Computed values

O1 P2 Si2 (space group No. 36); DFT-PBE; volume: 19.0 Å³ per atom
Co1 Mn1 Ni6 (space group No. 123); PET-OMat-S (machine-learned potential); volume: 11.1 Å³ per atom
LiNbO3-type nickel titanate; rigid-ion Morse (force field) (remark: not the ground state); volume: 10.2 Å³ per atom; vs measured: NiTiO3 (R-3): volume 10.11 Å³/atom (diffraction)
Cd1 Hg1 Se1 Te1 (space group No. 156); Stillinger-Weber (force field); volume: 30.7 Å³ per atom
Si2SnGe (space group P31m); GFN1-xTB (tight binding); volume: 24.8 Å³ per atom
Lu1 Nb2 O8 Y1 (space group No. 1); MACE-MPA-0 (machine-learned potential); volume: 12.3 Å³ per atom
MgCrO4 (space group Cmcm); MACE-MPA-0 (machine-learned potential); volume: 12.7 Å³ per atom; vs measured: volume 11.78 Å³/atom (diffraction)
CdI2-type hafnium disulfide; vdW-DF2; volume: 24.4 Å³ per atom